cubic double perovskite Ba$_2$YNbO$_6$(110) surface, 9.0 Å film by HSE06@PBE -> conduction band minimum below the vacuum level 2.7 eV
PbGeSi$_4$ in P3m1 by r²SCAN -> electronic density of states near the Fermi level (within about 0.2 eV) 0.083 states/eV per atom
B4 MgO(11$\bar{2}$0) surface, 5.0 Å film by PBEsol -> ionization potential 5.4 eV; vs experiment: MgO (Fm-3m): ionisation energy = 6.7 eV (MIES)
CaZn$_2$Sb$_2$(11$\bar{2}$0) surface in P$\bar{3}$m1, 9.0 Å film by PBE -> conduction band minimum below the vacuum level 3.3 eV
Ba2ZrSnO6 in P4/mmm by PW91 -> calculated largest gap near E$_F$ 2.170 eV, calculated energy gap between occupied and unoccupied states 2.170 eV; vs experiment: BaZr0.5Sn0.5O3 (alloy, Pm-3m): band gap = 4.2 eV (UV-vis diffuse reflectance at room temperature)
HgP$_4$(010) surface in P2$_1$/c, 7.8 Å film by r2SCAN+rVV10 -> conduction band minimum below the vacuum level 4.5 eV
AlCu(110) surface in P4/mmm, 4.0 Å film by r²SCAN -> vacuum work function 4.5 eV
In(101) surface in I4/mmm, 16.6 Å film by MS2 -> vacuum work function 3.9 eV; vs experiment: In (I4/mmm): work function = 4.06 eV (photoemission)
Pb$_2$SnS$_2$Se in I4mm by PBE -> lattice parameter along the a axis 4.266 Å, lattice parameter c 18.52 Å, ρ$_{calc}$ 6.662 g cm⁻³, mean nearest-neighbour distance 2.820 Å, mean nearest-neighbour (NN) distance of selenium for a coordination number of 5 3.027 Å
AuAlGa₄In₂Sb₈ in Cm by PET-MAD-S 1.6 (machine-learned potential) -> ΔE$_f$ -0.2 eV atom⁻¹
Fe$_3$CoPdNi(010) surface in Amm2, 5.3 Å film by PBEsol (remark: doubtful: it includes the strain energy of another functional's geometry) -> surface formation energy 2.7 J m⁻²
Y2ScInN4 in Cm, (010) surface, 6.8 Å film by PBE -> conduction band minimum below the vacuum level 3.0 eV